Benchmark for UCo5 (R-3m)

Volume. Calculations give 13.13 Å³/atom with r2SCAN meta-GGA. In the lab it is 13.32 Å³/atom (diffraction).